Cu2Ir [Cmcm] was studied in MACE-MPA-0 (machine-learned potential) (remark: without LO-TO splitting), where its highest zone-center phonon equals 202 cm-1.
In experiments on ZnCO3 (R-3c), the bulk modulus is 124 GPa (compression equation of state). smithsonite (zinc carbonate) [R$\bar{3}$c] was studied in GGA-PBEsol, where its bulk modulus equals 131 GPa.
BaPdZnIn [R3m] was studied in r2SCAN+SOC, where its volume equals 26.9 Å³/atom.
Within SevenNet-0 (machine-learned potential), orthorhombic MgCuO2 [Cmme] (under uniaxial strain of +3% in the [010] direction, other dimensions fixed) is found to have a lowest optical phonon at the zone centre (negative if imaginary) of 106.0 cm⁻¹.
Within r2SCAN+rVV10, Mg2Cd3S5 [R-3m] (+1% biaxial strain in the (10-10) plane) is found to have a computed smallest direct gap of 1.834 eV.
ordered InSBr$_{0.5}$I$_{0.5}$ [Cm] was studied in LDA+SOC, where its computed smallest direct gap equals 1.272 eV.
Within LDA, CdO (cadmium oxide) [P6$_{3}$mc] is found to have a lowest optical phonon at the zone centre (negative if imaginary) of 35.67 cm⁻¹.
SrLaGe$_{4}$ [I$\bar{4}$m2] was studied in LDA, where its volume equals 23.3 Å³/atom.
Within r²SCAN, Ti$_{2}$CoPb [F$\bar{4}$3m] (at the lattice parameters of Ti$_{2}$CoAl) (remark: without LO-TO splitting) is found to have a highest zone-center phonon of 311 cm-1.
SrScAgTe$_{3}$ [Cmcm] was studied in GGA-PBEsol, where its elastic Debye temperature equals 198.0 K.
TiCrSi$_{4}$C$_{6}$ [Pmm2] was studied in GGA-PBEsol, where its formation energy equals -0.05 eV/atom.
Within HSE06, ordered In$_{0.75}$Ga$_{0.25}$P$_{0.5}$As$_{0.5}$ [Amm2] is found to have a lattice constant a of 4.160 Å, a lattice constant b of 8.352 Å, a lattice constant c of 11.81 Å, a density of 5.064 g/cm³, a mean distance to the nearest neighbour of 2.502 Å and a shortest distance from P to its first shell of neighbours of 2.466 Å.
Within GW (G0W0@r2SCAN), AlSiTe$_{3}$ [C2/m] is found to have a computed band gap of 1.88 eV.
Within r²SCAN, TaWMo$_{2}$P$_{4}$ [Fmm2] is found to have a density of states within about 0.2 eV of the Fermi level of 0.390 states/eV per atom.
As measured, unstrained VO2 (low-temperature phase, P21/c) has a highest zone-centre phonon of 710 cm⁻¹ (infrared-active, E perpendicular to a_m, infrared spectroscopy). Within r²SCAN, paramontroseite VO2 [Pnma] (+2% biaxial strain in the (001) plane, other dimensions held) (remark: without LO-TO splitting) is found to have a highest zone-center phonon of 595 cm-1.
Within PET-OMAD-S (machine-learned potential), TaAl [Cmmm] (remark: doubtful; without LO-TO splitting) is found to have a highest zone-center phonon of 310 cm-1.
Within rVV10, Bi$_{3}$SbS$_{4}$Te$_{2}$ [Cm] is found to have a volume of 29.1 Å³/atom.
Within MS2, Nb$_{2}$SnSSe$_{5}$ [P3m1] is found to have a density of states within about 0.2 eV of the Fermi level of 0.512 states/eV per atom.
Within GGA-PBEsol, ordered Zr$_{0.25}$Hf$_{0.75}$N [I4/mmm] is found to have an elastic constant C33 of 617.4 GPa, an elastic constant C44 of 122.2 GPa, a Poisson's ratio (Hill average) of 0.257, a longitudinal speed of sound in a polycrystal of 6.367 km/s, a transverse speed of sound in a polycrystal of 3.643 km/s and an elastic Debye temperature of 533.8 K.
Within r²SCAN, GaAlO3 [P21/m] is found to have a lowest optical phonon at the zone centre (negative if imaginary) of 113.7 cm⁻¹.
Within r²SCAN, RuCo$_{2}$NiSi$_{8}$ [P4/mmm] (biaxially strained by +2% in the (001) plane) is found to have a density of states within about 0.4 eV of the Fermi level of 0.347 states/eV per atom and a mean in-plane stress, positive in tension of 2.544 GPa.
MgYAu$_{2}$ [Fm$\bar{3}$m] was studied in GGA-PBEsol, where its formation energy equals -0.78 eV/atom.
AgRh$_{4}$Ti$_{5}$ [P4/mmm] was studied in PET-OMat-S (machine-learned potential), where its formation energy equals -0.58 eV/atom.
Within HSE06, NiMn [R$\bar{3}$m] is found to have a magnetic moment of 2.42 μB/atom.
YCuTl$_{5}$ [P4/mmm] was studied in SevenNet-l3i5 (machine-learned potential), where its lowest optical phonon at the zone centre (negative if imaginary) equals 32.67 cm⁻¹.
Within r²SCAN, Sc$_{3}$Ru$_{2}$In$_{3}$ [P$\bar{6}$2m] is found to have a density of states within about 0.2 eV of the Fermi level of 0.648 states/eV per atom.
Mg6HfO8 [Fm-3m] was studied in GGA-PBEsol, where its lowest optical phonon at the zone centre (negative if imaginary) equals 148.2 cm⁻¹, its mean electronic relative permittivity equals 3.409, its mean lattice thermal conductivity at 300 K equals 7.957 W/(m K), its mean lattice thermal conductivity at 300 K with a single isotope of each element equals 8.050 W/(m K), its long-wavelength refractive index (mean over directions) equals 1.846 and its birefringence (extraordinary less ordinary index) equals 0.000.
As measured, MgMoN2 (P63/mmc) at ambient pressure has a volume of 9.68 Å³/atom (298 K, diffraction). MgMoN$_{2}$ [P6$_{3}$/mmc] (under 3 GPa) was studied in r²SCAN, where its volume equals 9.5 Å³/atom.
Within GGA-PBEsol, Ti$_{2}$Mo$_{2}$Cu [I4/mmm] (remark: without LO-TO splitting) is found to have a highest zone-center phonon of 281 cm-1.
Within GGA-PBEsol, Mo6B3C [Amm2] is found to have a volume of 11.1 Å³/atom.
Within r²SCAN, CdZnSSe [Pmm2] is found to have a longest distance from Se to its first shell of neighbours of 2.628 Å.
Experimentally, PbSb2O6 (P-31m) has a refractive index of 2.092 (at 589 nm, in the basal plane, immersion in Cargille liquids). PbSb$_{2}$O$_{6}$ (lead metaantimonate) [C2/m] was studied in GGA-PBEsol, where its lowest optical phonon at the zone centre (negative if imaginary) equals 44.96 cm⁻¹, its mean electronic relative permittivity equals 4.795 and its long-wavelength refractive index (mean over directions) equals 2.190.